First-principles data

* ordered Mg0.5Hg0.5O in No. 166: LAK ΔHf -1.64 eV per atom
* MnCoNiZn in No. 216: MS-PBEl ΔHf -0.18 eV per atom
* CaCu2C2 in Fddd: HSE06 ΔHf 0.88 eV per atom
* TiHf2B6 in P6/mmm: LDA DOS near EF (about ±0.2 eV) 0.097 states/eV per atom
* Sr3PbO4 in Pm-3m, on the lattice of Sr3CaO4: HSE06 theoretical energy gap 2.03 eV
* Ta4Mo in No. 166, +2.25% uniaxial strain along [11-20]: HISS theoretical energy gap 0.00 eV
* YSc2Ni3 in No. 123: PET-OMat-S (machine-learned potential) compression modulus 96 GPa
* ordered Zn0.2Mg0.8Se0.4Te0.6 in No. 119: HSE06 theoretical energy gap 2.50 eV
* AgSbS in C2/m, at 1.5 GPa: PET-MAD-S 1.6+D3(BJ) (machine-learned potential) wavenumber of the lowest-lying optical phonon at the Brillouin zone centre (negative if imaginary) 35.89 cm⁻¹
* ordered Sn0.25Ge0.5Si0.25O2 in No. 71: r2SCAN electron effective mass m* 0.28 mₑ
* GaAlN2 in P4/mmm, +1.5% uniaxial strain along [100]: PBEsol theoretical direct gap Eg,dir 1.916 eV
* Mg2Cu in P63/mmc: MS1 volume 17.4 A^3/atom; vs lab value: Mg2Cu (Fddd): volume 18.22 Å³/atom (diffraction)